DFT results

Task: estimate the AM05 result for gamma-copper(I) bromide.
Answer: elastic constant C33 60.4 GPa, elastic constant C44 21.2 GPa and elastic constant C66 21.2 GPa
In the lab, CuBr (F-43m) shows a C44 of 14.7 GPa.

Q: What does revTPSS give for hcp Sc (P63/mmc)?
A: The spin moment of Sc is 0.00 μB.

Q: What does optB88-vdW give for K2NiF4-type Ba2ZrS4?
A: The formation energy is -2.1 eV/atom.

Q: What does DFT (PBE) give for titanium silicon carbide (P63/mmc)?
A: The net magnetic moment is 0.0 μB/atom.

Task: estimate the revPBE result for pyrochlore neodymium zirconate.
Answer: longitudinal speed of sound 6.59 km/s, transverse speed of sound 3.71 km/s and Debye temperature 505 K
When it is measured, the Debye temperature is 514 K (pyrochlore, powder, calorimetric, heat capacity).

Task: estimate the r2SCANh result for CaCuP2O7 (P21/c).
Answer: lattice constant a 5.218 Å, lattice constant b 8.028 Å, lattice constant c 13.242 Å and cell angle β 111.63 degrees

Q: What does MS2 give for CsCl-type LaAg (Pm-3m)?
A: The volume is 27 Å³/atom.
Experiment gives it a volume of 26.58 Å³/atom (diffraction).

Task: estimate the BEEF-vdW result for spinel zinc cobaltite.
Answer: lattice constant a 8.200 Å
Measurements on it find a = 8.047 Å (spinel).